{"formula": "TbScO3 (terbium scandate)", "sg": "No. 62", "xc": "rVV10", "volume [Å³/atom]": 13, "measured": "volume 12.39 Å³/atom (diffraction)"}
{"formula": "Heusler Mn2VAl", "sg": "Fm-3m", "xc": "revTPSS", "lattice constant a [Å]": 5.762, "measured": "a = 5.897 Å (L2_1 Heusler, polycrystal, 298 K, annealed, X-ray diffraction)"}
{"formula": "terbium iron garnet (TbIG)", "xc": "GGA-PBEsol", "isotropic shear modulus [GPa]": 69.7, "isotropic Young's modulus [GPa]": 183, "isotropic Poisson's ratio": 0.312, "elastic constant C11 [GPa]": 258, "elastic constant C12 [GPa]": 115, "elastic constant C13 [GPa]": 115}
{"formula": "AlNi2Ti", "sg": "No. 225", "xc": "vdW-DF3-opt2", "spin moment of Ni [μB]": 0.00}
{"formula": "eta′-Cu6Sn5", "xc": "vdW-DF-cx", "lattice constant a [Å]": 11.008, "lattice constant b [Å]": 7.274, "lattice constant c [Å]": 9.778, "cell angle β [degrees]": 98.54, "measured": "a = 11.022, b = 7.282, c = 9.827 Å (on the paper's own axes)"}
{"formula": "CdEuGeS4", "sg": "No. 40", "xc": "revPBE", "remark": "in its own antiferromagnetic order", "net magnetic moment [μB/atom]": 0.0}
{"formula": "delafossite CuLaO2", "sg": "No. 166", "xc": "vdW-DF3-opt2", "volume [Å³/atom]": 18, "measured": "volume 18.10 Å³/atom (diffraction)"}
{"formula": "MnO4Pb2", "sg": "No. 114", "xc": "r2SCAN0", "calculated band gap [eV]": 3.4}